formula & symmetry & system & lab value & theory & remark & result \\
\hline
AlCuTi & Imma & - & - & r2SCAN meta-GGA & - & near-Fermi-level density of states (DOS, window half-width ≈ 0.2 eV) 0.480 states/eV per atom; spin polarization around the Fermi energy 8.89 %; largest single-site spin moment (m$_{max}$) 1.070 Bohr magnetons; Drude plasma energy ħω_p averaged over directions 3.788 eV; orientation-averaged ρλ product 14.87 10⁻¹⁶ Ω m² \\
As$_{3}$BGa$_{2}$InP & Cm & - & - & PET-OMAD-S (machine-learned potential) & - & heat of formation -0.08 eV per atom \\
ordered GaAs$_{0.8}$Sb$_{0.2}$ & I$\bar{4}$m2 & - & - & PET-MAD-S 1.6 (machine-learned potential) & - & lowest q = 0 optical phonon frequency ν$_{opt}$ (minus sign if imaginary) 55.85 1/cm \\
Br$_{6}$SnZn & R$\bar{3}$ & - & - & DFT-LDA & - & volume 25.8 Å^3/atom \\
Cd$_{2}$MgTe$_{4}$Zn & R3m & - & - & r2SCAN meta-GGA & - & heat of formation -0.67 eV per atom \\
La4AsPBr4 & C2/m & - & - & PET-OMat-S (machine-learned potential) & doubtful: it includes the strain energy of another functional's geometry & heat of formation -1.92 eV per atom \\
rutile SnO2 & P42/mnm & +1.5% biaxial strain in the (100) plane & unstrained SnO2 (rutile, P42/mnm): band gap = 3.8 eV (powder, UV-vis-NIR diffuse reflectance) & HISS & - & calculated energy band gap 4.20 eV \\
CdNi$_{6}$Ta & P4/mmm & - & - & r2SCAN+rVV10 & - & heat of formation -0.15 eV per atom \\
Mo$_{2}$Si$_{4}$TiZr & Pm & - & - & r2SCAN meta-GGA & - & heat of formation -0.53 eV per atom \\
cubic diamond (carbon) & - & - & longitudinal speed of sound = 18 km/s (diamond, 293 K), transverse speed of sound = 12.3 km/s (diamond, derived from measured elastic constants), Debye temperature = 2230 K (diamond, limit as T approaches 0 K) & PET-OMAD-S (machine-learned potential) & - & aggregate compressional wave velocity V$_{P}$ 17.21 km s⁻¹; speed of sound (shear waves, polycrystal) 11.51 km s⁻¹; Debye temperature from elastic wave velocities 2108 K \\
GaInPSb & R3m & +3.6% axial strain along [0001] at fixed cross-section & - & r2SCAN+rVV10 & - & calculated energy band gap 0.00 eV \\
Pt$_{2}$S$_{4}$SeSn$_{2}$Te$_{3}$ & Cm & - & - & rev-vdW-DF2 & doubtful: it includes the strain energy of another functional's geometry & heat of formation -0.34 eV per atom \\
BaCaGe$_{4}$O$_{10}$ & P1 & - & - & r2SCAN meta-GGA & - & total (electronic + ionic) dielectric constant 12.2 \\
AlCuY$_{2}$ & P4/mmm & - & - & HSE12s & without LO-TO splitting & highest-frequency Γ mode without LO–TO splitting 248 1/cm \\
Al$_{2}$B$_{2}$N$_{5}$Sc & Imm2 & same cell size and shape as GaAl$_{2}$B$_{2}$N$_{5}$ & - & HSE06 hybrid DFT & - & lowest q = 0 optical phonon frequency ν$_{opt}$ (minus sign if imaginary) 136.3 1/cm \\
Cl$_{3}$NaV & P6$_{3}$/mmc & - & - & r2SCAN meta-GGA & not the ground state & lowest q = 0 optical phonon frequency ν$_{opt}$ (minus sign if imaginary) -90.56 1/cm \\